Simulation summary

PbAlGeH (P3m1) (+3% uniaxial strain along [0001], other dimensions held) was studied in DFT-LDA, where its density of electronic states g(E) within roughly 0.2 eV on either side of the Fermi level equals 0.136 states/eV per atom, its energy relative to the unstrained structure equals 2.916 meV per atom and its σ_uniaxial (tensile > 0) equals 1.613 GPa.

Within MACE-MPA-0 (machine-learned potential), BaGeO3 (Amm2) is found to have a Hill shear modulus of 34.23 GPa, a Young's modulus E in the Hill approximation of 87.32 GPa, a Poisson's ratio from the Hill-averaged bulk and shear moduli of 0.276, a longitudinal sound speed in the polycrystalline material of 4.376 km s⁻¹, a polycrystalline shear wave velocity of 2.435 km s⁻¹ and a Debye temperature Θ_D from the average sound velocity of 328.5 K.

orthorhombic tridymite (SiO2) (C222_1) (under uniaxial strain of +1.5% in the [100] direction) was studied in GGA-PBE, where its a equals 5.102 angstrom, its lattice constant b equals 8.903 angstrom, its ρ_calc equals 2.081 g/cc, its mean nearest-neighbour distance equals 1.631 angstrom, its minimum first-shell coordination distance d_min of Si equals 1.625 angstrom and its maximum distance from Si to its first-shell neighbors equals 1.637 angstrom. In experiments on SiO2 (C2221), a = 5.034, b = 8.755, c = 8.212 Å (diffraction, on the paper's own axes). In experiments on unstrained SiO2 (α-tridymite, C2221), the density is 2.26 g/cm³ (natural mineral).

Within PET-OMat-S (machine-learned potential), Fe4Ni (Fmmm) is found to have an atomic volume of 11 A^3/atom.

Within r2SCAN meta-GGA, CsTaS3 (P63mc) (+2% biaxial strain in the (0001) plane) is found to have an a of 7.565 angstrom, a lattice constant c of 6.029 angstrom, a ρ_calc of 4.557 g/cc, a mean nearest-neighbour distance of 2.609 angstrom, a minimum first-shell coordination distance d_min of Cs of 3.789 angstrom and a maximum distance from Cs to its first-shell neighbors of 3.859 angstrom.

Within GGA-PBE, CaLu2CrO6 (R-3) is found to have a density of electronic states g(E) within roughly 0.2 eV on either side of the Fermi level of 0.536 states/eV per atom, a spin polarisation of the electronic states near the Fermi level of 100 % and a highest spin magnetic moment among all atomic sites of 1.800 Bohr magnetons.

Co4NiSi10 (I4/m) (-0.75% biaxial strain parallel to (001)) was studied in GGA-PBEsol, where its (001) out-of-plane strain equals 0.953 %.

Within optB88-vdW, TaMoS4 (P-6m2) is found to have a lowest ω_opt(Γ) (< 0 if imaginary) of 26.82 cm⁻¹.

Mg3Pb3S5Se (P3m1) was studied in PET-OMAD-S (machine-learned potential), where its lowest ω_opt(Γ) (< 0 if imaginary) equals 33.39 cm⁻¹.

bcc Ni was studied in DFT-LDA, where its density of electronic states g(E) within roughly 0.2 eV on either side of the Fermi level equals 1.665 states/eV per atom, its mean carrier speed at the Fermi energy equals 2.656 10⁵ m/s, its spin polarisation of the electronic states near the Fermi level equals -63.51 % and its highest spin magnetic moment among all atomic sites equals 0.534 Bohr magnetons. Measurements on Ni (Fm-3m) find an ordered moment of 0.62 μB (for Ni, neutron scattering).

Within DFT-LDA, ilmenite KSbO3 (remark: doubtful) is found to have a harmonic mean of the directional hole effective masses of 4.228 m_e.

SrMnSbF (P4/nmm) (-1.5% uniaxial strain along [001]) was studied in GGA-PBEsol, where its net magnetization equals 0.0 Bohr magnetons per atom.

CuAu-ordered Ga2AsSb (P-4m2) was studied in PET-OMat-S (machine-learned potential) (remark: without LO-TO splitting), where its ω_max(Γ) equals 231 cm⁻¹.

Within PET-OMAD-S (machine-learned potential), TiTaNbRu3 (Pmm2) (-2.25% biaxial strain in the (001) plane) is found to have an energy relative to the unstrained structure of 8.712 meV per atom and a half-trace of the in-plane stress tensor (compression negative) of -4.919 GPa.

SnSiC2 (P3m1) (under uniaxial strain of -2% in the [0001] direction) was studied in r2SCAN meta-GGA, where its conduction-band effective mass equals 0.39 m_e.

Within revPBE+D3(BJ)-ATM, NaCl-type LaSb (+1.5% biaxial strain parallel to (001)) is found to have an atomic volume of 34 A^3/atom. As measured, unstrained LaSb (Fm-3m) has a volume of 34.35 Å³/atom (diffraction).

RuCoNi2Al4 (R-3m) (-0.8% biaxial strain parallel to (0001)) was studied in PET-OMat-S (machine-learned potential), where its energy relative to the unstrained structure equals 1.827 meV per atom and its half-trace of the in-plane stress tensor (compression negative) equals -2.993 GPa.

V2Sn2S7Se (Cm) (non-spin-polarized) was studied in vdW-DF-cx, where its density of electronic states g(E) within roughly 0.4 eV on either side of the Fermi level equals 0.538 states/eV per atom and its relative energy vs. FM start equals 29.43 meV per V atom.

Within GGA-PBEsol, Mn3Fe3SnGe (P-6m2) is found to have a density of electronic states g(E) within roughly 0.2 eV on either side of the Fermi level of 0.810 states/eV per atom, a spin polarisation of the electronic states near the Fermi level of 24.34 % and a highest spin magnetic moment among all atomic sites of 1.766 Bohr magnetons.

Within MEAM (force field), PtCu (P3m1) (+1.5% biaxial strain in the (0001) plane) is found to have an atomic volume of 14 A^3/atom.

In3GaN4 (Pm) was studied in GGA-PBE, where its shortest Ga nearest-neighbor distance equals 1.972 angstrom.

Within r2SCAN meta-GGA, NiCu2 (Immm) (remark: doubtful) is found to have a density of electronic states g(E) within roughly 0.2 eV on either side of the Fermi level of 0.522 states/eV per atom.

CdGeO2 (P4mm) (at 1 GPa) was studied in HSE06@PBE, where its computed direct band gap equals 1.765 eV.

ilmenite-type ZnSiO3 (R-3) was studied in GGA-PBEsol, where its formation energy from the elements equals -2.3 eV/atom. Measurements on ZnSiO3 (phase not stated) find a formation enthalpy of -1232 kJ/mol (298 K).

S (P3_221) (at p = 4.5 GPa) was studied in SCAN, where its harmonic mean of the directional hole effective masses equals 0.441 m_e.

WO3 (Pm-3m) (+1% biaxial strain in the (001) plane, other dimensions held) was studied in PBE0@PBE, where its computed E_g equals 2.7 eV. As measured, unstrained WO3 (phase not stated) has a band gap of 2.7 eV (indirect, approximate).

NaLiS2 (P3m1) (+1.5% biaxial strain parallel to (0001)) was studied in GGA-PBEsol, where its atomic volume equals 19 A^3/atom.

Within GGA-PBEsol, InTaO2 (R-3m) (at p = 10 GPa) is found to have an atomic volume of 13 A^3/atom.

Within GGA-PBEsol, W4Mo3 (Fmm2) (-1% uniaxial strain along [010]) is found to have a computed E_g of 0.0 eV.

Within PET-OMat-S+D3(BJ) (machine-learned potential), Al4Te2SeS (P3m1) is found to have a lowest ω_opt(Γ) (< 0 if imaginary) of 18.96 cm⁻¹.

AgLiSb2F12 (R-3m) (at 5 GPa) was studied in GGA-PBE, where its atomic volume equals 16 A^3/atom.

Li3YBr6 (Fm-3m) was studied in MACE-MPA-0 (machine-learned potential), where its formation energy from the elements equals -1.6 eV/atom.